Computed values

crystal	space group	case	functional	result	lab value
VNi3Te8	C2/m	sheet, 1 layer	rVV10	total magnetic moment per atom 0.14 μB per atom	-
Cu2ZnSnS4	I-4	neutral Cu vacancy (site 2 of 2), 32-atom cell, from the pure elements	r²SCAN	E_form 0.89 eV	-
NaGe5	P-42_1m	-	r²SCAN	length of lattice vector a 5.618 Å; lattice constant c 7.848 Å	-
CsRbO6Cl2	R3m	Cl-site Se (SeCl) (site 2 of 2), 1/6 substitution	PBE	theoretical maximum gap around the Fermi energy 4.166 eV; theoretical energy gap between occupied and unoccupied states 0.748 eV	-
Zn4SnGeSi2N8	P1	-	PET-MAD-S 1.6 (machine-learned potential)	bulk elastic modulus 180 GPa	-
EuFe2As2(101) surface	I4/mmm	11.0 Å thick film	PBEsol	surface energy γ 1.52 J/m^2	-
rutile VO2(100) surface	P4_2/mnm	9.2 Å thick film	PBE	E_vac − EF 5.75 eV	VO2 (P21/c): work function = 4.81 eV
CdCr2Se4 spinel	-	Cr-site Ti (TiCr), 12.5% Ti doping	r²SCAN	theoretical maximum gap around the Fermi energy 0.357 eV; theoretical energy gap between occupied and unoccupied states 0.042 eV	undoped CdCr2Se4 (Fd-3m): band gap = 1.3 eV (300 K)
pyrite PdSe2(010) surface	-	12.7 Å thick film	PBE	E_vac − EF 4.83 eV	PdSe2 (puckered pentagonal layered, Pbca): work function = 4.88 eV (film, 20 layers, Kelvin probe force microscopy)
Al3GaP4(010) surface	Cm	7.7 Å thick film	PBE+D3(BJ)	electron affinity (EA) 3.78 eV	-
polar orthorhombic ZrO2(100) surface	-	10.5 Å thick film	HSE06@PBE	theoretical energy gap 5.45 eV	bulk ZrO2 (P21/c): band gap = 5.5 eV
NaCrSe2	R-3m	-	revPBE	total magnetic moment per atom 0.75 μB per atom	saturation moment per atom = 0.75 μB (single crystal, in a saturating field, 2 K, SQUID magnetometry)
Al3PAsSb	Cm	-	PBEsol	length of lattice vector a 13.52 Å; b-axis length 4.077 Å; lattice constant c 5.763 Å; density 3.566 g cm⁻³; average nearest-neighbor distance 2.437 Å; conventional unit-cell parameter β 115.2 degrees	-
SbAs7	Pm	neutral As vacancy (VAs) (site 4 of 7), 64-atom supercell, Sb-rich conditions	PBE+D3(BJ)	E_form 1.30 eV	-
L12 Fe3Pt	Pm-3m	-	PBE	mean atomic volume 13.1 Å³ per atom	volume = 14.49 Å³/atom (diffraction)
VTiCN(11-20) surface	R3m	7.4 Å thick film	PBEsol	average nearest-neighbor distance 1.957 Å; slab thickness between the outermost nuclei 5.982 Å; minimum interatomic distance 1.892 Å	-
InAl2PAs2(100) surface	I-4m2	8.1 Å thick film	HSE06@PBE	electron affinity (EA) 3.91 eV	-
CoNiSi2	P21	-	PBEsol	length of lattice vector a 4.413 Å; b-axis length 4.420 Å; lattice constant c 4.423 Å; density 6.689 g cm⁻³; average nearest-neighbor distance 2.318 Å; conventional unit-cell parameter β 90.24 degrees	-
NaAlAsI(110) surface	Fmmm	5.9 Å thick film	LDA	electron affinity (EA) 3.91 eV	-
Fe3Ni2Au3	P2/m	-	PET-OMat-S (machine-learned potential)	mean atomic volume 14.0 Å³ per atom	-
InGaN2(010) surface	Pmc2_1	17.7 Å thick film	PBE	electron affinity (EA) 4.69 eV	-
InGaP2	Cm	-	PET-MAD-S 1.6 (machine-learned potential)	formation energy per atom -0.30 eV/atom	-
SnSi3C4	P-43m	Sn-site Al (AlSn), 1/8 substitution	r²SCAN	substitution energy -1.12 eV	-
VNiSi	F-43m	-	AM05	theoretical energy gap 0.00 eV	-
LiB4Ge	Pmmm	Zn substituting for Li, 1 in 4	PBE	length of lattice vector a 3.045 Å; b-axis length 3.587 Å; lattice constant c 5.231 Å; ⟨dNN⟩ (dopant site, 12-fold coordination) 2.507 Å; relative variation of the volume per atom -0.135 %	-
Al5BN6	R3	B-site Ge (GeB), 1/4 substitution	PBEsol	total magnetic moment per cell 0.997 μB; highest spin magnetic moment among all atomic sites 0.153 μB	-
AlB5P5N	P31m	-	PET-MAD-S 1.6 (machine-learned potential)	bulk elastic modulus 164 GPa	-
PbSn2O3	Pmmn	sheet, 1 layer	LDA	electron affinity (EA) 2.59 eV	-
ThCu2Si2	I4/mmm	Th-site Sr (SrTh), 1/5 substitution	r²SCAN	length of lattice vector a 4.117 Å; lattice constant c 9.813 Å; ⟨dNN⟩ (dopant site, 16-fold coordination) 3.183 Å; relative variation of the volume per atom 0.648 %	-
ZnCl2	Pna2_1	-	HSEsol	theoretical energy gap 5.49 eV	-
Zr3Al	-	(111) film, about 8 Å thick, with Tl for the outermost Al	PBE	average nearest-neighbor distance 3.006 Å; thickness t measured between outermost atomic centres 5.754 Å; distance from a substituted site to the nearest host atom in the film 3.133 Å	-
MgCdHgTe3	Imm2	-	r²SCAN	mean atomic volume 34.8 Å³ per atom	-